{"compound": "YFe3", "space_group": "R-3m", "method": "DFT (r2SCAN)", "lattice constant c [Å]": 24.361, "measured": "a = 5.133, c = 24.6 Å (PuNi3 type)"}
{"compound": "RbCuZrS3", "space_group": "Cmcm", "method": "LAK", "lattice constant a [Å]": 3.816, "lattice constant b [Å]": 14.694, "lattice constant c [Å]": 9.942, "measured": "a = 3.76 Å (single crystal, 293 K, single-crystal X-ray diffraction, on the paper's own axes)"}
{"compound": "wolframite-type MgWO4", "method": "optB86b-vdW", "isotropic shear modulus [GPa]": 65.8, "isotropic Young's modulus [GPa]": 171, "isotropic Poisson's ratio": 0.300, "elastic constant C11 [GPa]": 217, "elastic constant C12 [GPa]": 99.0, "elastic constant C13 [GPa]": 98.7}
{"compound": "PtSe2", "space_group": "P-3m1", "method": "MS2", "energy of formation [eV/atom]": -0.4}
{"compound": "orthorhombic Ag2SO4", "method": "RPBE", "energy of formation [eV/atom]": -0.8, "measured": "formation enthalpy = -715 kJ/mol (orthorhombic, 298 K)"}
{"compound": "Cs2HgSe2", "space_group": "Pbam", "system": "on the r2SCAN+rVV10 structure", "method": "G0W0 from r2SCAN", "calculated least direct gap [eV]": 3.77, "measured": "optical gap = 3.0 eV (at an unstated temperature, by diffuse reflectance, on a powder)"}
{"compound": "monoclinic CuO", "space_group": "C2/c", "method": "revPBE+D3", "volume [Å³/atom]": 11, "measured": "volume = 10.13 Å³/atom (diffraction)"}
{"compound": "PrNi5", "space_group": "P6/mmm", "method": "r2SCAN0", "remark": "4f moments left out", "spin moment of Ni [μB]": 1.19}
{"compound": "hexagonal GaS", "method": "HSEsol", "calculated band gap [eV]": 2.5, "measured": "band gap = 2.5 eV"}
{"compound": "Ta2NiS5", "space_group": "Cmcm", "method": "B3LYP", "remark": "it relaxed far from the starting structure", "energy of formation [eV/atom]": -1.1}
{"compound": "orthorhombic LiGaSe2", "method": "DFT (r2SCAN)", "volume [Å³/atom]": 23, "measured": "volume = 22.98 Å³/atom (diffraction)"}
{"compound": "covellite CuS", "space_group": "P63/mmc", "method": "HSEsol", "remark": "the same as without the splitting, since it is a metal in HSEsol", "highest phonon at Γ with LO-TO splitting [cm⁻¹]": 519}